At the PBEsol level, marcasite-type nickel diarsenide shows a formation enthalpy of -0.28 eV/atom.

At the PET-OMat-S (machine-learned potential) level, intermetallic AgPtAu (space group C2/c) shows a formation enthalpy of 0.00 eV/atom.

At the PET-OMat-S+D3(BJ) (machine-learned potential) level, ZrSnS2Se2 (space group Pm) shows a formation enthalpy of -0.92 eV/atom.

According to MS2, hafnium monosilicide (HfSi) (space group P63/mmc) (remark: doubtful: it includes the strain energy of another functional's geometry) has a formation enthalpy of -0.34 eV/atom. Measurements on HfSi (Pnma) find a formation enthalpy of -34 kcal/mol (298 K, listed as formation energy).

At the PBE level, Na2BaSi4 (space group Ima2) shows a formation enthalpy of -0.17 eV/atom.

According to PBEsol, Pt6CoPdSi8 (platinum cobalt palladium silicide) (space group Pm) has a formation enthalpy of -0.72 eV/atom.

At the PET-OMat-S (machine-learned potential) level, YAlSc4N6 (yttrium aluminum scandium nitride) (space group Cm) shows a formation enthalpy of -1.73 eV/atom.

According to PBEsol, a two-dimensional structure of GeSb2Se2Te2 (space group R3m) (1 ML) (remark: doubtful: it includes the strain energy of another functional's geometry) has a formation enthalpy of -0.13 eV/atom.

At the MS2 level, VTaTi2Ge4Si4 (space group C222) (remark: doubtful: it includes the strain energy of another functional's geometry) shows a formation enthalpy of -0.37 eV/atom.

At the BLYP level, ordered Ta0.5Nb0.5C (space group C2) (remark: doubtful: it includes the strain energy of another functional's geometry) shows a formation enthalpy of -0.22 eV/atom.

At the PET-OMAD-S (machine-learned potential) level, Cd2Hg2ZnTe5 (space group R3m) shows a formation enthalpy of -0.27 eV/atom.

According to PBE+D3(BJ), YBiTe3 (yttrium bismuth telluride) (space group R3m) has a formation enthalpy of -0.80 eV/atom.

At the SevenNet-l3i5 (machine-learned potential) level, CaCu5-type LaNi5 (space group P6/mmm) shows a formation enthalpy of -0.31 eV/atom. When LaNi5 (P6/mmm) is measured, the formation enthalpy is -158.9 kJ/mol, or -0.2745 eV/atom (298 K).

At the PBE+D3(BJ) level, WSSe (space group Cm) shows a formation enthalpy of -0.74 eV/atom.

According to PBEsol, a two-dimensional structure of In6Te5S has a formation enthalpy of -0.31 eV/atom.

At the rev-vdW-DF2 level, WAsBr (space group Pm) shows a formation enthalpy of -0.02 eV/atom.

At the MACE-MPA-0+D3(BJ) (machine-learned potential) level, gamma-triphosphorus pentanitride shows a formation enthalpy of -0.43 eV/atom. Experimentally, P3N5 (phase not stated) has a formation enthalpy of -70.4 kcal/mol (from red P).

At the RPBE level, rock-salt yttrium bismuthide (space group Fm-3m) (remark: doubtful: it includes the strain energy of another functional's geometry) shows a formation enthalpy of -0.90 eV/atom. In experiments on YBi (Fm-3m), the formation enthalpy is -44 kcal/mol (NaCl type).

According to PBEsol, LiNiO2 (space group C2/m) has a formation enthalpy of -1.36 eV/atom. Experiment gives LiNiO2 (R-3m) a formation enthalpy of -593.2 kJ/mol (powder, 298 K, high-temperature oxide melt drop solution calorimetry).

At the AM05 level, Al2Ga2InSbAs4 (space group Cm) (remark: doubtful: it includes the strain energy of another functional's geometry) shows a formation enthalpy of -0.26 eV/atom.

At the rVV10 level, SnMgGe2O4 (space group Amm2) shows a formation enthalpy of -1.57 eV/atom.

According to r²SCAN, intermetallic LaIr3 (space group R-3m) has a formation enthalpy of -0.60 eV/atom.

At the r²SCAN level, Ta4CN (space group P21/m) shows a formation enthalpy of -0.83 eV/atom.

At the r²SCAN level, Zn2BeS2Te (space group Imm2) shows a formation enthalpy of -0.79 eV/atom.

According to PBEsol+D3(BJ), aluminum monoselenide (AlSe) (space group C2/m) (remark: doubtful: it includes the strain energy of another functional's geometry) has a formation enthalpy of -0.52 eV/atom.

At the LDA level, ZrWC2 (zirconium tungsten carbide) (space group P-6m2) (remark: doubtful: it includes the strain energy of another functional's geometry) shows a formation enthalpy of -0.51 eV/atom.

At the PET-MAD-S 1.6 (machine-learned potential) level, a two-dimensional structure of boron nitride (BN) (space group P-6m2) (1 ML) (remark: doubtful: it includes the strain energy of another functional's geometry) shows a formation enthalpy of -1.40 eV/atom.

At the MACE-MPA-0 (machine-learned potential) level, a two-dimensional structure of NbWTe4 (niobium tungsten telluride) (space group Pmn21) (1 ML) (remark: doubtful: it includes the strain energy of another functional's geometry) shows a formation enthalpy of -0.25 eV/atom.

According to LDA, WGeSi (space group I4mm) (remark: doubtful: it includes the strain energy of another functional's geometry) has a formation enthalpy of -0.21 eV/atom.

According to PBEsol, cesium hexafluoroniobate (CsNbF6) (space group R-3) has a formation enthalpy of -3.20 eV/atom.

At the PBEsol level, MgMn6Sn3Ge3 (space group P-6m2) shows a formation enthalpy of -0.07 eV/atom.

At the LDA level, intermetallic ScAlGa (space group Imma) (remark: doubtful: it includes the strain energy of another functional's geometry) shows a formation enthalpy of -0.57 eV/atom.